Computed values

When BaMg2P2 (P-3m1) is calculated with r2SCAN+rVV10, the calculated band gap is 1.4 eV. When MgAl2S4 (Cccm) is calculated with HSE06 hybrid DFT, the calculated band gap is 3.4 eV. When MgAl2S4 (Pnma) is measured, the band gap is 4.33 eV (single crystal, 13 K, optical absorption).